{"compound": "hexagonal ScMo2B4P", "space_group": "P-6m2, #187", "system": "spin-orbit: if heavy", "method": "r²SCAN with the coupling to phonons", "r2SCAN electronic specific heat coefficient γ, including any spin-orbit correction [mJ/(mol K²)]": 11.48}
{"compound": "hexagonal RbTi3Bi5 intermetallic", "space_group": "P6/mmm, #191", "method": "Eliashberg theory (on r²SCAN's linear response, with PBEsol's spin-orbit correction)", "r2SCAN electronic specific heat coefficient γ, including any spin-orbit correction [mJ/(mol K²)]": 15.96, "T_c (anisotropic Eliashberg, r2SCAN, any SOC correction included) [K]": 0.5, "λ_ep": 0.43, "T_c (isotropic Migdal–Eliashberg) [K]": 0.4, "clean-limit London penetration depth (r2SCAN, with any spin-orbit correction) [nm]": 68, "ξ_clean (r²SCAN, incl. spin-orbit coupling correction, if any) [nm]": 1403}
{"compound": "delta′-LiAl3", "space_group": "Pm-3m", "system": "spin-orbit: if heavy", "method": "r²SCAN with the coupling to phonons", "r2SCAN electronic specific heat coefficient γ, including any spin-orbit correction [mJ/(mol K²)]": 3.87}
{"compound": "MoTc6C", "space_group": "R-3", "system": "spin-orbit: if heavy", "method": "r²SCAN with the coupling to phonons", "r2SCAN electronic specific heat coefficient γ, including any spin-orbit correction [mJ/(mol K²)]": 50.35}
{"compound": "trigonal calcium zinc aluminum germanide CaZnAlGe2", "space_group": "P3m1, #156", "system": "spin-orbit: if heavy", "method": "r²SCAN with the coupling to phonons", "r2SCAN electronic specific heat coefficient γ, including any spin-orbit correction [mJ/(mol K²)]": 5.68}
{"compound": "Ba4LaO5", "space_group": "I4", "method": "r²SCAN with the coupling to phonons", "r2SCAN electronic specific heat coefficient γ, including any spin-orbit correction [mJ/(mol K²)]": 6.68}
{"compound": "orthorhombic LuZrCdTl5 intermetallic", "space_group": "Pmmm, #47", "method": "Eliashberg theory (on r²SCAN's linear response, with PBEsol's spin-orbit correction)", "r2SCAN electronic specific heat coefficient γ, including any spin-orbit correction [mJ/(mol K²)]": 11.19, "T_c (anisotropic Eliashberg, r2SCAN, any SOC correction included) [K]": 0.8, "EPC constant λ (r2SCAN, SOC-corrected where applicable)": 0.54, "isotropic Eliashberg T_c (r2SCAN, SOC-corrected where applicable) [K]": 0.8, "clean-limit London penetration depth (r2SCAN, with any spin-orbit correction) [nm]": 56, "ξ_clean (r²SCAN, incl. spin-orbit coupling correction, if any) [nm]": 733}
{"compound": "orthorhombic niobium germanide NbGe", "space_group": "Pnma, #62", "system": "spin-orbit: if heavy", "method": "r²SCAN with the coupling to phonons", "r2SCAN electronic specific heat coefficient γ, including any spin-orbit correction [mJ/(mol K²)]": 8.54}
{"compound": "trigonal Si2Te3", "space_group": "P-31m, #162", "method": "Eliashberg theory (on r²SCAN's linear response, with PBEsol's spin-orbit correction)", "r2SCAN electronic specific heat coefficient γ, including any spin-orbit correction [mJ/(mol K²)]": 12.17, "T_c (anisotropic Eliashberg, r2SCAN, any SOC correction included) [K]": 4.3, "λ_ep": 0.77, "T_c (isotropic Migdal–Eliashberg) [K]": 3.9, "clean-limit London penetration depth (r2SCAN, with any spin-orbit correction) [nm]": 117, "ξ_clean (r²SCAN, incl. spin-orbit coupling correction, if any) [nm]": 60}
{"compound": "cubic yttrium nitride Y4N3", "space_group": "I-43m, #217", "system": "spin-orbit: if heavy", "method": "r²SCAN with the coupling to phonons", "r2SCAN electronic specific heat coefficient γ, including any spin-orbit correction [mJ/(mol K²)]": 6.42}
{"compound": "Mg6GaSi2", "space_group": "P-3m1", "system": "spin-orbit: if heavy", "method": "r²SCAN with the coupling to phonons", "r2SCAN electronic specific heat coefficient γ, including any spin-orbit correction [mJ/(mol K²)]": 6.06}
{"compound": "tetragonal barium iridium phosphide BaIr2P2", "space_group": "I4/mmm, #139", "measured": "superconducting temperature = 2.1 K (by resistivity and magnetisation, on a polycrystal)", "method": "Eliashberg theory (on r²SCAN's linear response, with PBEsol's spin-orbit correction)", "r2SCAN electronic specific heat coefficient γ, including any spin-orbit correction [mJ/(mol K²)]": 9.46, "T_c (anisotropic Eliashberg, r2SCAN, any SOC correction included) [K]": 2.7, "λ_ep": 0.60, "T_c (isotropic Migdal–Eliashberg) [K]": 2.5, "relative width of the superconducting gap distribution on the Fermi surface in r2SCAN, with any spin-orbit coupling correction [%]": 40, "clean-limit London penetration depth (r2SCAN, with any spin-orbit correction) [nm]": 62}
{"compound": "trigonal MgZr3Tc8 intermetallic", "space_group": "P3m1, #156", "system": "spin-orbit: if heavy", "method": "r²SCAN with the coupling to phonons", "r2SCAN electronic specific heat coefficient γ, including any spin-orbit correction [mJ/(mol K²)]": 50.73}
{"compound": "cubic ScTc2 intermetallic", "space_group": "Fd-3m, #227", "system": "spin-orbit: if heavy", "method": "r²SCAN with the coupling to phonons", "r2SCAN electronic specific heat coefficient γ, including any spin-orbit correction [mJ/(mol K²)]": 14.00}
{"compound": "trigonal sodium calcium gallium phosphide NaCaGa4P4", "space_group": "P-3m1, #164", "system": "spin-orbit: if heavy", "method": "r²SCAN with the coupling to phonons", "r2SCAN electronic specific heat coefficient γ, including any spin-orbit correction [mJ/(mol K²)]": 9.97}
{"compound": "hexagonal niobium aluminum boride NbAlB4", "space_group": "P6/mmm, #191", "system": "spin-orbit: if heavy", "method": "r²SCAN with the coupling to phonons", "r2SCAN electronic specific heat coefficient γ, including any spin-orbit correction [mJ/(mol K²)]": 1.94}